DFT results

According to revPBE+D3, chalcopyrite copper aluminium disulphide has an orientation-averaged shear modulus G of 33.6 GPa, a tensile modulus (isotropic) of 89.9 GPa, a ν (polycrystalline) of 0.337, a C11 of 118 GPa, a C12 of 76.5 GPa and a C13 of 79.8 GPa.
According to rVV10, magnetite (triiron tetraoxide) has an orientation-averaged shear modulus G of 53.2 GPa, a tensile modulus (isotropic) of 144 GPa, a ν (polycrystalline) of 0.359, a C11 of 231 GPa, a C12 of 140 GPa and a C13 of 140 GPa. In the lab, Fe3O4 (Fd-3m) shows a shear modulus of 60.3 GPa (magnetite, inverse spinel, single crystal, VRH average from single-crystal constants, GHz ultrasonic interferometry), a Young's modulus of 230.8 GPa (magnetite), a Poisson's ratio of 0.263 (cubic, 293 K, polycrystal average from single-crystal data), a C11 of 273 GPa (magnetite, single crystal, 298 K) and a C12 of 108 GPa (magnetite, spinel, single crystal, 298 K).
At the SCAN level, cubic dimagnesium silicide shows an orientation-averaged shear modulus G of 52.3 GPa, a tensile modulus (isotropic) of 121 GPa, a ν (polycrystalline) of 0.161, a C11 of 131 GPa, a C12 of 24.1 GPa and a C13 of 24.1 GPa. As measured, it has a shear modulus of 47.6 GPa (Voigt average from measured stiffnesses), a Young's modulus of 117 GPa, a Poisson's ratio of 0.18, a C11 of 121 GPa (single crystal, 298 K, adiabatic) and a C12 of 22 GPa (300 K).
At the PBE+D3 level, monticellite (calcium magnesium orthosilicate) shows an orientation-averaged shear modulus G of 56.0 GPa, a tensile modulus (isotropic) of 143 GPa, a ν (polycrystalline) of 0.275, a C11 of 148 GPa, a C12 of 76.8 GPa and a C13 of 59.2 GPa. Measurements on it find a shear modulus of 55.2 GPa (monticellite (olivine), single crystal, 298 K, isotropic average).
According to PBE, Er (P63/mmc) has an orientation-averaged shear modulus G of 29.8 GPa, a tensile modulus (isotropic) of 73.1 GPa, a ν (polycrystalline) of 0.226, a C11 of 84.6 GPa, a C12 of 25.9 GPa and a C13 of 22.5 GPa. In the lab, it shows a shear modulus of 29.62 GPa (298 K, average of experimental values), a Young's modulus of 73.4 GPa (hcp), a Poisson's ratio of 0.237 (polycrystal, 295 K), a C11 of 86.34 GPa (hexagonal, single crystal, 298 K), a C12 of 30.5 GPa (hcp, single crystal, 298 K) and a C13 of 22.7 GPa (hcp, single crystal, 298 K, adiabatic).
According to AM05, MnV2O4 (Fd-3m) has an orientation-averaged shear modulus G of 43.2 GPa, a tensile modulus (isotropic) of 119 GPa, a ν (polycrystalline) of 0.382, a C11 of 214 GPa, a C12 of 146 GPa and a C13 of 146 GPa.
At the PBE+D3 level, α-dysprosium shows an orientation-averaged shear modulus G of 26.2 GPa, a tensile modulus (isotropic) of 64.9 GPa, a ν (polycrystalline) of 0.239, a C11 of 73.1 GPa, a C12 of 20.4 GPa and a C13 of 25.0 GPa. In experiments on it, the shear modulus is 25.92 GPa, the Young's modulus is 63.4 GPa (polycrystal, 298 K), the Poisson's ratio is 0.243 (derived from other measured elastic data), the C11 is 74 GPa (single crystal), the C12 is 25.3 GPa (single crystal, 300 K) and the C13 is 22.33 GPa (hexagonal, single crystal, 298 K).
At the HSEsol level, cubic titanium(IV) carbide shows an orientation-averaged shear modulus G of 214 GPa, a tensile modulus (isotropic) of 514 GPa, a ν (polycrystalline) of 0.203, a C11 of 587 GPa, a C12 of 140 GPa and a C13 of 140 GPa. Experimentally, TiC (Fm-3m) has a shear modulus of 186 GPa (face centered cubic), a Young's modulus of 470 GPa (fcc), a Poisson's ratio of 0.19 (bulk value), a C11 of 500 GPa (cubic, single crystal, 298 K) and a C12 of 113 GPa (NaCl structure).